DFT (r2SCAN) run on CoCu3Al4 [P4/mmm, tetragonal], (110) surface, film thickness 10.3 Å finished: surface formation energy = 1.34 J m⁻²
DFT (PBEsol) run on Zr6C3N2 [C2/m, monoclinic], neutral C-site vacancy (site 1 of 2), supercell of 33 atoms finished: N(E) within ~0.4 eV of EF = 0.373 states/eV per atom
rVV10 run on In3Ga5Se4S4 [Pm], sheet, 1 layer (remark: doubtful) finished: electron affinity (EA) = 4.56 eV
DFT (PBEsol) run on HfTiInAl [P4mm], neutral In vacancy, 32-atom cell, from the pure elements finished: defect formation energy = 2.21 eV
DFT (r2SCAN) run on PdAuAg4 [C2/m], neutral Ag vacancy (next to 7 Ag, 2 Au and 3 Pd), 36-atom cell, from the pure elements finished: defect formation energy = 0.92 eV
DFT (r2SCAN) run on Ga8Al4As2BiSb9 [Pm, monoclinic], short dopant–dopant distance finished: closest separation of the Bi atom pair = 4.306 Å
DFT (r2SCAN) run on Mg2IrInO6 [R3, rhombohedral], Ni-on-Ir substitution, 1 out of 4 (remark: not the ground state) finished: a = 5.193 Å, cell parameter along the c axis = 13.96 Å, average of the 6 shortest interatomic distances from the doping site = 1.927 Å, ΔV_atom/V_atom = -1.356 %
DFT-LDA run on Cs2RbAlCl6 [Fm-3m, cubic], Ba-on-Rb substitution, 1 out of 4 (remark: doubtful: it includes the strain energy of another functional's geometry) finished: substitution energy E_sub = 0.85 eV
r2SCAN+D3(BJ) run on HfS2Br2 [C2/m, monoclinic] finished: enthalpy of formation = -1.50 eV atom⁻¹
r2SCAN+rVV10 run on TiMo2S3Se3 [Cm, monoclinic], 2D sheet, 1 layer thick (remark: doubtful: it includes the strain energy of another functional's geometry) finished: enthalpy of formation = -0.92 eV atom⁻¹
TASK run on YTaO4 [Pmn21], (110) surface, 9.7 Å film (remark: doubtful: the cells may differ in a second way, such as a distortion that only some of them made, so their differences needn't come from the stated change) finished: electron affinity (EA) = 1.46 eV
hybrid DFT (HSE06) run on CaMg5La4 [P4/mmm], (110) surface, 11.1 Å film finished: calculated VBM–CBM gap = 0.00 eV
GW (G0W0@r2SCAN) run on Ge2SeTe [Pmc21, orthorhombic], 2D sheet, 3-layer slab (remark: doubtful: the cells may differ in a second way, such as a distortion that only some of them made, so their differences needn't come from the stated change) finished: calculated Eg (direct) = 0.630 eV
PBEsol0 run on Zr2TiPtS8 [P2/m, monoclinic] finished: calculated VBM–CBM gap = 1.97 eV
DFT (r2SCAN) run on Sc4PdCu2Ga [R-3m, rhombohedral], neutral Ga-on-Sc antisite (8-fold site), supercell of 32 atoms finished: N(E) within ~0.4 eV of EF = 0.635 states/eV per atom
DFT (r2SCAN) run on ScHfSb [P4/nmm, tetragonal], neutral Sc interstitial, supercell of 24 atoms finished: greatest distance moved by any host atom = 0.384 Å
hybrid DFT (HSE06) run on MgZrNi [P-62m, hexagonal] finished: V/N = 17.2 Å^3/atom
DFT (r2SCAN) run on Ag5Cu4 [P-3m1], (10-11) surface, 9.5 Å film finished: surface formation energy = 1.05 J m⁻²
MS-B86bl run on Sr2YTaO6 [P21/c], Hf substituting for Ta, 1 in 4 finished: calculated maximum bandgap in the neighbourhood of the Fermi energy = 4.165 eV, calculated energy gap between occupied and unoccupied states = 0.000 eV; vs measured: undoped Sr2YTaO6 (P21/c): optical gap 4.7 eV (at room temperature, from the onset of optical absorption)
DFT (PBEsol) run on Pt6Ge3Si [Amm2, orthorhombic] finished: N(E) within ~0.2 eV of EF = 0.402 states/eV per atom, modulus of rigidity (Hill average) = 56.17 GPa, modulus of elasticity (Hill average) = 154.0 GPa, polycrystalline Poisson's ratio ν (Hill average) = 0.371, longitudinal acoustic velocity (polycrystalline average) = 4.277 km/s, polycrystalline transverse sound velocity = 1.938 km/s
DFT (PBEsol) run on MgY2Sc, (110) film, about 7 Å thick, with Al for the outermost Mg finished: electron work function = 3.15 eV
hybrid DFT (HSE06) run on W2CoRuCu3Ni [C2/m, monoclinic] finished: calculated VBM–CBM gap = 0.00 eV
MACE-MPA-0 (machine-learned potential) run on K3Na2I5 [Immm, orthorhombic], S-on-I substitution (next to 4 K and 2 Na), 1 out of 15 finished: substitution energy E_sub = 1.85 eV
r2SCAN+SOC run on Sc5Ge2Te2 [Cmce, orthorhombic], Si-on-Ge substitution, 1 out of 8 finished: N(E) within ~0.4 eV of EF = 0.787 states/eV per atom